First-principles data

Fe17O32Ti6 [No. 1] / r2SCAN+U / volume: 11.3 A^3/atom
ordered Pd3Hg4.5Zn0.5Te [No. 115] / r2SCAN+rVV10 / net spin moment: 0.00 μB/atom
N4Si3 [No. 148] / r2SCAN / density: 3.22 g/cc / E_coh: 5.98 eV/atom [experiment: N4Si3 (hexagonal): cohesive energy 5.93 eV per atom (atomization energy from thermochemical data at 298 K); N4Si3 (phase not stated): density 3.2 g/cm³ (fiber)]
LaGa3O6 [Pnma] / r2SCAN / volume: 11.3 A^3/atom
LaF2 [I4/mmm], (301) surface / r2SCAN / surface energy per unit area: 0.17 J/m2
Mg3O5Ru [No. 47] / r2SCAN (remark: the magnetic order is undecided) / maximum local magnetic moment: 1.16 Bohr magnetons / magnetic polarization J: 0.22 T / unsigned degree of spin polarisation at EF: 100 % / energetic preference for ferromagnetism over the lowest-lying alternative ordering: 0.0 meV per magnetic atom
TiTaNb4Mn9Sn5 [I-4], double counting: fixed, bands: r2scan, kelvin: 600 / r2SCAN+DMFT at 600 K with a fixed double counting / DMFT magnetic-ion character of the band-edge states (lesser of the two edge values, 0 if there is no gap or a broad band defines it): 0.00 %
GeP2Zn [No. 115] / evGW0 / calculated Eg: 1.10 eV [experiment: GeP2Zn (I-42d): band gap 2.0 eV (single crystal, absorption edge and electroreflectance)]
Cr2Ga4Lu [No. 139], double counting: fixed, bands: r2scan, kelvin: 600 / r2SCAN+DMFT at 600 K with a fixed double counting, paramagnetic / energy gap from paramagnetic DMFT: 0.0 eV / largest persistent on-site moment along one axis in the paramagnetic DMFT solution: 0.96 Bohr magnetons / largest unscreened (instantaneous) local moment along one axis within DMFT: 2.29 Bohr magnetons
FO4Sn2V [No. 14] / r2SCAN+rVV10 / density: 5.78 g/cc / decomposition energy (negative if stable): 34 meV/atom / E_coh: 5.21 eV/atom
BaSbTe4Zn [No. 14] / r2SCAN+rVV10 / formation enthalpy: -0.78 eV/atom
InMgPdSb3 [No. 4] / r2SCAN+rVV10 / net spin moment: 0.00 μB/atom